DFT results

## BiCuSF2 (space group Cmcm), electrons
r2SCAN with spin–orbit coupling results
Seebeck coefficient (1e+18 cm⁻³ doping, 300 K): -433 μV/K
Seebeck coefficient (1e+19 cm⁻³ doping, 300 K): -241 μV/K
Seebeck coefficient (1e+20 cm⁻³ doping, 300 K): -87 μV/K
Seebeck coefficient (1e+21 cm⁻³ doping, 300 K): -34 μV/K

## hexagonal La2OSeF2 (space group #176)
r2SCAN meta-GGA results
largest ω_LO among the polar modes: 486 1/cm

## rock-salt CaS (space group Fm-3m)
r2SCAN meta-GGA results
thermal expansion contribution to the band gap temperature coefficient at 300 K: 0.09 meV/K
zero-point lattice expansion (ZPLE) contribution to the band gap ZPR: 15 meV
band gap shift at 300 K due to zero-point and thermal lattice expansion: 33 meV

## AlB2-type ZrB2 (space group P6/mmm)
r2SCAN meta-GGA results
volume: 10 Å^3/atom
measured: volume = 10.18 Å³/atom (diffraction)